Within rev-vdW-DF2, CdI2-type FeI₂ (+1% biaxial strain in the (0001) plane) is found to have a volume per atom of 30.4 Å³ per atom.
orthorhombic CoPt₃Ni₂Cu₆ in Pmm2 (-1.2% biaxial strain in the (100) plane) was studied in EAM (force field), where its volume per atom equals 11.6 Å³ per atom.
In the lab, unstrained LuBa2Cu3O6 (P4/mmm) shows a volume of 14.55 Å³/atom (diffraction). tetragonal LuBa₂Cu₃O₆ in P4/mmm (+2% biaxial strain in the (110) plane) was studied in DFT (PBEsol), where its volume per atom equals 14.7 Å³ per atom.
tetragonal Cd₂STe in P4/mmm was studied in DFT (PBE), where its volume per atom equals 24.9 Å³ per atom.
Within GFN1-xTB (tight binding), orthorhombic GaAl₃As₄ in Amm2 (-1.5% uniaxial strain along [100]) is found to have a volume per atom of 22.1 Å³ per atom.
rhombohedral Bi₃SbTe₆ in R3m was studied in MACE-MPA-0+D3(BJ) (machine-learned potential), where its volume per atom equals 33.3 Å³ per atom.
FeCoSi4 in R-3m was studied in r2SCAN meta-GGA, where its volume per atom equals 12.6 Å³ per atom.
trigonal GaAlN₂ in P3m1 was studied in CHGNet 0.3.0 (machine-learned potential), where its volume per atom equals 11.2 Å³ per atom.
Within r2SCAN meta-GGA, AuAg2In2 in Aea2 (at 8 GPa) is found to have a volume per atom of 19.6 Å³ per atom.
monoclinic In₄NPAs₂ in Cm (+1% biaxial strain in the (001) plane) was studied in PET-MAD-S 1.6 (machine-learned potential), where its volume per atom equals 24.2 Å³ per atom.
monoclinic LuSbAs in C2 was studied in SevenNet-0 (machine-learned potential), where its volume per atom equals 24.3 Å³ per atom.
trigonal ZrReSe₃Te in P3m1 (at 6 GPa) was studied in r2SCAN+rVV10, where its volume per atom equals 21.8 Å³ per atom.